Calculated properties

thortveitite-type Lu2Si2O7, +2% isotropic strain within the (001) plane
functional: HSE06@PBE
calculated smallest direct gap: 6.399 eV
measured: unstrained Lu2Si2O7 (C2/m): optical gap = 7.15 eV (10 K, exciton peak in synchrotron VUV luminescence excitation)

Hg6S5Se in P3m1, No. 156
functional: GGA-PBE
remark: doubtful
formation energy: -0.2 eV/atom

ordered Sn0.5Si0.5O2 in P2, No. 3, +2% biaxial (001) strain at constant perpendicular cell length
functional: GGA-PBEsol
energy relative to the unstrained cell: 1.206 meV/atom
mean in-plane stress, positive in tension: 1.002 GPa

tetragonal PbTiO3 in P4mm, -1.6% uniaxial strain along [001]
functional: PET-OMat-S (machine-learned potential)
volume: 14 Å³/atom
measured: unstrained PbTiO3 (P4mm): volume = 12.67 Å³/atom (158 K, diffraction)

In2GaAlN4 in Ama2
functional: GGA-PBE
density: 5.888 g/cm³
mean distance to the nearest neighbour: 1.974 Å
lattice constant a: 6.752 Å
lattice constant b: 6.767 Å
lattice constant c: 9.439 Å

RuMo in R-3m, No. 166
functional: SCAN
density of states within about 0.2 eV of the Fermi level: 0.950 states/eV per atom

InBiGaAlSb4 in Aem2, No. 39
functional: DFT-LDA
remark: doubtful: it includes the strain energy of another functional's geometry
energy relative to the I-4 order: -0.483 meV/atom

VCl3 in R-3, No. 148, +1% isotropic strain within the (0001) plane
functional: DFT-LDA
remark: not the ground state
magnetic moment: 0.0 μB/atom

ordered Si2.5Ge0.5C2 in Cm, No. 8, uniaxial ε_[100] = +1%, ε⊥ = 0
functional: PBE+D3
density of states within about 0.2 eV of the Fermi level: 0.108 states/eV per atom

CuSn3O4 in P4mm
functional: PBE+D3(BJ)
remark: not the ground state
density: 5.917 g/cm³
mean distance to the nearest neighbour: 2.065 Å
lattice constant a: 5.411 Å
lattice constant c: 4.636 Å
mean distance from the Cu site to its 4 nearest neighbours: 1.961 Å

Nb2Ti3W3N8 in P3m1, No. 156
functional: r²SCAN
lattice constant a: 2.893 Å
lattice constant c: 22.50 Å
density: 10.11 g/cm³
mean distance to the nearest neighbour: 2.160 Å
shortest distance from W to its first shell of neighbours: 2.135 Å
longest distance from W to its first shell of neighbours: 2.185 Å

ordered Ge1.5Si1.5N4 in Pm, No. 6, -1.5% [010] uniaxial strain
functional: GGA-PBEsol
energy relative to the unstrained cell: 3.725 meV/atom
uniaxial stress, positive in tension: -6.880 GPa

Li2InCl5 in I4/m
functional: SevenNet-l3i5 (machine-learned potential)
shear modulus (Hill average): 9.68 GPa
Young's modulus (Hill average): 25.04 GPa
elastic constant C11: 40.50 GPa
elastic constant C12: 3.10 GPa
elastic constant C13: 10.98 GPa
elastic constant C33: 54.59 GPa

Pt3IrSi4 in Pm
functional: PET-OMat-S (machine-learned potential)
volume: 15 Å³/atom

ZrTaCu2 in P4mm
functional: EAM (force field)
bulk modulus: 134 GPa

NbTi2Mo3N6 in P3m1
functional: SevenNet-l3i5 (machine-learned potential)
lowest optical phonon at the zone centre (negative if imaginary): -41.31 cm⁻¹

ordered PbSi0.5Ge1.5 in P3m1, No. 156
functional: optB88-vdW
density of states within about 0.4 eV of the Fermi level: 0.197 states/eV per atom

TiIn in P-6m2, No. 187
functional: r²SCAN
remark: doubtful
formation energy: -0.1 eV/atom

wurtzite GaP, +1% isotropic strain within the (10-10) plane
functional: GFN1-xTB (tight binding)
energy relative to the unstrained cell: 1.963 meV/atom
mean in-plane stress, positive in tension: 1.390 GPa

TaVN2 in P-6, No. 174
functional: rev-vdW-DF2
remark: doubtful
density of states within about 0.4 eV of the Fermi level: 0.236 states/eV per atom

spinel CdCr2O4, magnetic ordering: ferromagnetic
functional: r²SCAN
magnetic moment: 0.9 μB/atom

BiSbSe3, two-dimensional (2D) nanosheet, +2.4% in-plane biaxial strain
functional: r²SCAN
calculated smallest direct gap: 1.195 eV

HfRuTiN3 in P3m1, No. 156
functional: GGA-PBE
volume: 10 Å³/atom

YSc2N3 in Immm, No. 71
functional: r²SCAN
remark: without LO-TO splitting
highest zone-center phonon: 556 cm-1

WTiS3Se in P3m1, No. 156
functional: PBE+D3(BJ)
volume: 18 Å³/atom

Pb3Si in P-4m2, No. 115
functional: GGA-PBE
density of states within about 0.2 eV of the Fermi level: 0.267 states/eV per atom
mean Fermi velocity: 6.274 10⁵ m/s

TaReSe3Te in P3m1, No. 156, pressure: 1.5 GPa
functional: SCAN
magnetic moment: 0.2 μB/atom

breithauptite (NiSb) in P63/mmc, No. 194, -2% [0001] uniaxial strain
functional: r²SCAN
mean transverse strain: 0.588 %

In4Al2P5As in Pmm2, No. 25
functional: HSE
calculated band gap: 2.0 eV

PtCoOSe in R3m, +2.25% uniaxial strain along [1-100]
functional: r²SCAN
remark: doubtful
density of states within about 0.2 eV of the Fermi level: 0.293 states/eV per atom

ordered Bi2S1.5Te1.5 in C2/m, No. 12
functional: optB88-vdW
volume: 33 Å³/atom

SrCaHfIrO6 in I-4, No. 82, +0.75% [100] uniaxial strain
functional: GGA-PBEsol
density of states within about 0.2 eV of the Fermi level: 0.445 states/eV per atom
spin polarisation near the Fermi level: -47.05 %
largest spin moment on one atom: 0.521 μB
energy relative to the unstrained cell: 0.325 meV/atom
uniaxial stress, positive in tension: 1.217 GPa